[GFN1-xTB (tight binding)] ordered Ge0.4Si0.6 (space group C2/m), +2.4% biaxial strain in the (001) plane (remark: doubtful: the gap is so narrow that the bands may be inverted): CBM effective mass = 0.35 m_0
[PBEsol] wurtzite AlAs (space group P63mc), +3% biaxial strain in the (0001) plane, other dimensions held (remark: doubtful): relative permittivity ε_r (electronic contribution, averaged over directions) = 9.902, directionally averaged long-wavelength refractive index = 3.147 [experiment: unstrained AlAs (phase not stated): electronic permittivity = 8.16 (printed as refractive index squared); unstrained AlAs (sphalerite, F-43m): refractive index = 3.2 (at 540 nm)]
[PBE+U] BaMn2B2O6 (space group I4/mcm): formation energy = -2.62 eV atom⁻¹
[PBE] GaB2N2As (space group P3m1), on the lattice of GaB2N2P: mean density of states in a window of roughly ±0.2 eV centred on E_F = 0.046 states/eV per atom
[rigid-ion Morse (force field)] Mn2NiO3 (space group P-3m1): bulk modulus K = 146 GPa
[vdW-DF2] ordered Hf0.25Ti0.75Se2 (space group Cmmm): calculated electronic band gap = 0.00 eV
[HSE06@PBE] α-Si3N4: calculated electronic band gap = 6.13 eV [experiment: optical gap = 5.6 eV (powder, diffuse reflectance edge)]
[PBEsol] ordered Sn0.5Ge0.5O2, sheet, +1.6% uniaxial strain along a shortest lattice vector: CBM depth below vacuum = 5.54 eV
[LDA] CeZnSbO (space group P4/nmm): mass density = 7.470 g cm⁻³, mean nearest-neighbor separation = 2.507 angstrom, a-axis length = 4.061 angstrom, unit-cell parameter c = 9.254 angstrom, mean Ce-site bond distance (CN = 4) = 2.332 angstrom [experiment: a = 4.198, c = 9.474 Å (powder, 293 K, X-ray diffraction)]
[LDA] BaTiO3 (space group Amm2), -0.75% biaxial strain in the (010) plane: directionally averaged hole effective mass (harmonic mean) = 1.208 m_0
[PBE] Ca2HfZrS6 (space group R3), at 8 GPa: a-axis length = 6.590 angstrom, unit-cell parameter c = 17.32 angstrom, mass density = 4.147 g cm⁻³, mean nearest-neighbor separation = 2.536 angstrom, shortest center-to-vertex distance in the Ca coordination polyhedron = 2.628 angstrom, first-shell Ca bond distance (max.) = 2.795 angstrom
[GLLB-SC] Cs2Sn2Cl3Br3 (space group P4mm), +1.6% uniaxial strain along [100]: calculated electronic band gap = 1.42 eV [experiment: unstrained CsSnCl1.5Br1.5 (alloy, Pm-3m): band gap = 2.26 eV (diffuse reflectance)]
[r²SCAN] HfPtSSe3, sheet, +3% biaxial strain in its plane: calculated electronic band gap = 1.02 eV
[PBEsol] MnFe3Pt2Pd2 (space group Pmmm), -2.4% uniaxial strain along [100]: first-shell Mn bond distance (max.) = 2.722 angstrom
[PBEsol] Y2InGaO6 (space group P-6m2), at 16 GPa: volume per atom = 12.1 A^3/atom
[PBEsol] Y3Si6N11 (space group P4bm), +0.5% biaxial strain in the (001) plane: volume per atom = 11.9 A^3/atom
[r²SCAN] montroydite (HgO) (space group Pnma): calculated electronic band gap = 1.34 eV [experiment: band gap = 2.19 eV (powder, photoconductivity)]
[PBE] LaCu2 (space group P6/mmm), at 1 GPa (remark: without LO-TO splitting): highest phonon wavenumber at q = 0 (without LO–TO splitting) = 182 cm⁻¹
[PW91] ordered Ga0.25Al0.75N (space group Cm): calculated electronic band gap = 3.52 eV [experiment: Ga0.25Al0.75N (alloy, wurtzite, P63mc): band gap = 5.25 eV (film, 300 K, deep-UV photoluminescence)]
[PET-MAD-S 1.6 (machine-learned potential)] Mo2WSe9 (space group P-3m1) (remark: without LO-TO splitting): highest phonon wavenumber at q = 0 (without LO–TO splitting) = 303 cm⁻¹
[PBE+D3(BJ)] ordered GaTe0.5S0.5 (space group P-6m2), +1.5% biaxial strain in the (0001) plane, other dimensions held: E_strain = 3.322 meV atom⁻¹, mean biaxial stress (tension positive) = 1.460 GPa
[PBE] Pb6HgZnSe8 (space group P2/m): CBM effective mass = 0.17 m_0
[r²SCAN] Cs3RbLi2In2F12 (space group R3m): CBM effective mass = 0.70 m_0
[GFN1-xTB (tight binding)] In2GaAlN4 (space group P3m1): volume per atom = 15.0 A^3/atom
[PBE] ordered W0.75Mo0.25B2 (space group P3m1), -0.8% uniaxial strain along [0001]: a-axis length = 3.024 angstrom, unit-cell parameter c = 13.93 angstrom, mass density = 11.04 g cm⁻³, mean nearest-neighbor separation = 1.940 angstrom, shortest center-to-vertex distance in the W coordination polyhedron = 2.208 angstrom, first-shell W bond distance (max.) = 2.368 angstrom
[PBE] Mg2GeO4 (space group P-3m1), -1% biaxial strain in the (0001) plane (remark: without LO-TO splitting): highest phonon wavenumber at q = 0 (without LO–TO splitting) = 752 cm⁻¹ [experiment: unstrained Mg2GeO4 (Fd-3m): highest zone-centre phonon = 777 cm⁻¹ (powder, Raman)]
[PBEsol] W2Nb2Si3Ge (space group Pmm2): formation energy = -0.23 eV atom⁻¹
[LDA] SnSeTe, sheet (remark: without LO-TO splitting): highest phonon wavenumber at q = 0 (without LO–TO splitting) = 227 cm⁻¹
[LDA] K5AuPSb (space group P63mc): mass density = 3.421 g cm⁻³, mean nearest-neighbor separation = 2.967 angstrom, a-axis length = 5.645 angstrom, unit-cell parameter c = 19.18 angstrom, average Sb-site bond length (first coordination sphere) = 2.666 angstrom
[PBEsol] Mn3Co3Sn2 (space group P-4m2), on the lattice of Mn3Co3Ga2 (remark: doubtful): mean density of states in a window of roughly ±0.2 eV centred on E_F = 1.123 states/eV per atom, spin polarization near E_F = -28.91 %, largest on-site spin moment = 2.362 Bohr magnetons
[PBEsol] ordered Na0.5Li0.5S (space group P63/mmc): single-crystal elastic constant C44 = 0.24 GPa, polycrystalline shear modulus in the Voigt-Reuss-Hill approximation = 9.13 GPa, isotropic Young's modulus in the Voigt–Reuss–Hill (VRH) scheme = 25.06 GPa
[PBE] LaB6 (space group Pm-3m): a-axis length = 4.153 angstrom, mass density = 4.725 g cm⁻³, mean nearest-neighbor separation = 1.858 angstrom [experiment: a = 4.17 Å (CaB6 type), density = 4.76 g/cm³ (cubic, 298 K)]